crystal; space group; functional; result; experiment
Sc8P3NSe4; R-3m; DFT-r2SCAN; "⟨q_Bader⟩(Sc) 1.67 e; ⟨q_Bader⟩(P) -1.92 e; ⟨q_Bader⟩(N) -2.02 e; ⟨q_Bader⟩(Se) -1.40 e"; -
orthorhombic Na2GeOSe2; No. 36; DFT-r2SCAN; calculated smallest direct gap 2.58 eV; -
tetragonal NiFe2Hf3; No. 123; DFT-r2SCAN; calculated fundamental gap including spin–orbit effects 0.00 eV; -
tetragonal SnAcTlCl6; No. 102; r2SCAN+rVV10; "Sn–Cl nearest-neighbor distance 2.82 angstrom; Ac–Cl nearest-neighbor distance 2.88 angstrom; Tl–Cl nearest-neighbor distance 3.09 angstrom"; -
B20 iron monogermanide; No. 198; DFT-r2SCAN; incompressibility 106 GPa; bulk modulus 130 GPa (cubic B20, 295 K, high-pressure synchrotron powder diffraction)
Mg2IrSn; P63/mmc; DFT-r2SCAN; "hyperbolic bandwidth 0.01 eV; mean imaginary dielectric constant ε₂ due to interband transitions at wavelengths of 800 to 2500 nm 14"; -
tetragonal Sn3Zn4Sr; No. 123; DFT-r2SCAN; g(E_F) 0.31 per eV per atom; -
monoclinic InTi3N; No. 12; DFT-r2SCAN; "Ti 3d electron count per atom (filled states) 2.8; E_F-referenced center of mass of the occupied Ti 3d partial DOS -1.83 eV; In 5s electron count per atom (filled states) 1.2; E_F-referenced center of mass of the occupied In 5s partial DOS -6.20 eV; In 5p electron count per atom (filled states) 2.5; E_F-referenced center of mass of the occupied In 5p partial DOS -2.76 eV"; -
rhombohedral Al7Au2La3; No. 166; DFT-r2SCAN; calculated fundamental gap including spin–orbit effects 0.00 eV; -
PbAlIrO6; P-31c; DFT-r2SCAN; heat of formation -1.54 eV/atom; -
InGa3Al; C2/m; DFT-r2SCAN; "400–700 nm absorption cross section per volume of a sphere in water in the small-particle limit 4.5 μm²/μm³; 700–1350 nm absorption cross section per volume of a sphere in water in the small-particle limit 1.4 μm²/μm³"; -
monoclinic NiHf2GeSi; No. 12; DFT-r2SCAN; "mean Bader basin volume V_Bader of Hf 14.5 Å^3; mean Bader basin volume V_Bader of Ni 14.1 Å^3; mean Bader basin volume V_Bader of Ge 20.6 Å^3; mean Bader basin volume V_Bader of Si 15.7 Å^3"; -